When orthorhombic TaNbMn (Imma) (no spin) is calculated with DFT-PBEsol, the volume is 15.4 Å³ per atom. We ran SevenNet-l3i5 (machine-learned potential) on tetragonal SnTiSe₄ (P4̄2c) and found that its volume is 32.0 Å³ per atom. We ran DFT-PBEsol on trigonal Sn₅Pb₄Si₃ (P3m1) and found that its volume is 32.4 Å³ per atom. When stannite-type Cu₂ZnSiTe₄ (-3% biaxial strain in the (110) plane) is calculated with DFT (r2SCAN), the volume is 25.6 Å³ per atom. We ran DFT (r2SCAN) on TiNiGe half-Heusler (+2.4% uniaxial strain along [111]) and found that its volume is 15.0 Å³ per atom. We ran DFT-PBEsol on orthorhombic MgZn₂SSe₂ (Imm2) and found that its volume is 22.4 Å³ per atom. When BaMgPH (P4/nmm) is calculated with WC, the volume is 21.4 Å³ per atom. We ran DFT (r2SCAN) on orthorhombic Ba₂Mg₆Si₂Ge (Ima2) and found that its volume is 26.0 Å³ per atom. We ran WC on cubic Ti₂Pt₆B (Fm3̄m) and found that its volume is 14.6 Å³ per atom. When Ge7Si (P-4m2) is calculated with Tersoff (force field), the volume is 22.3 Å³ per atom. We ran DFT-PBEsol on CoNi4Cu3 (P2/m) (-1% biaxial strain in the (001) plane) and found that its volume is 10.6 Å³ per atom. We ran hybrid DFT (HSE06) on monoclinic Ca₂GeS₄ (P2₁/m) (+2.4% uniaxial strain along [001]) and found that its volume is 23.4 Å³ per atom. When tetragonal CdPbSeTe (P4/nmm) is calculated with DFT-PBEsol, the volume is 28.4 Å³ per atom. We ran hybrid DFT (HSE06) on orthorhombic Pb₂Hg₂S₃Te (Amm2) and found that its volume is 31.3 Å³ per atom. When trigonal TiPtS₂Se₂ (P3̄m1) is calculated with rev-vdW-DF2, the volume is 20.5 Å³ per atom. When PtGeO2 (P4/nmm) is calculated with r²SCAN+rVV10, the volume is 12.4 Å³ per atom. When rhombohedral Ga₃Cd₂ (R3̄m) is calculated with DFT-PBEsol, the volume is 19.9 Å³ per atom. We ran DFT (r2SCAN) on orthorhombic TaCu₂ (Immm) and found that its volume is 13.7 Å³ per atom. We ran r²SCAN+D3(BJ) on hexagonal MoSe₂ (P6̄m2) (at 4 GPa) and found that its volume is 19.6 Å³ per atom. We ran PET-MAD-S 1.6 (machine-learned potential) on HgPb3S3Se (Pmmm) and found that its volume is 26.2 Å³ per atom. We ran PET-OMat-S (machine-learned potential) on hexagonal Ti₆MnSb₂ (P6̄2m) and found that its volume is 17.5 Å³ per atom. When tetragonal Fe₃Pd₅ (P4/mmm) (-0.8% uniaxial strain along [100]) is calculated with DFT-PBEsol, the volume is 13.5 Å³ per atom. When orthorhombic HfSnMnN (Cmcm) is calculated with r²SCAN+rVV10, the volume is 17.4 Å³ per atom. We ran DFT-PBEsol on orthorhombic HMnOBr (Cmc2₁) and found that its volume is 14.1 Å³ per atom. We ran PET-OMat-S (machine-learned potential) on orthorhombic V₂Cu₃Ni₃ (Pmmm) (+3.6% uniaxial strain along [010]) (remark: doubtful: it relaxed to a cell whose proportions differ from the given one's by over 8%) and found that its volume is 12.1 Å³ per atom. We ran PET-OMat-S (machine-learned potential) on rhombohedral Mg₂Hg₂SSe₃ (R3m) and found that its volume is 27.9 Å³ per atom. When rhombohedral CdHg₃S₄ (R3m) (-2.4% uniaxial strain along [11-20]) is calculated with DFT-PBEsol, the volume is 25.2 Å³ per atom. We ran DFT-PBEsol on L12 TiCo₃ (Pm3̄m) (-1.5% biaxial strain in the (110) plane) and found that its volume is 10.9 Å³ per atom. When unstrained TiCo3 (Pm-3m) is measured, the volume is 11.80 Å³/atom (diffraction). We ran optPBE-vdW on tetragonal NbVRu₄Zn₂ (P4/mmm) (+0.5% uniaxial strain along [110]) and found that its volume is 14.4 Å³ per atom. When tetragonal Pu₂SOBr₂ (P4̄m2) is calculated with DFT-PBEsol, the volume is 22.8 Å³ per atom. We ran PET-MAD-S 1.6 (machine-learned potential) on orthorhombic In₂BiS₄ (Imma) (+1.5% uniaxial strain along [010]) (remark: doubtful: it relaxed to a cell whose proportions differ from the given one's by over 8%) and found that its volume is 25.8 Å³ per atom. We ran DFT-PBEsol on orthorhombic Fe₅Co₂Ni (Cmm2) (-1% uniaxial strain along [100]) and found that its volume is 10.8 Å³ per atom.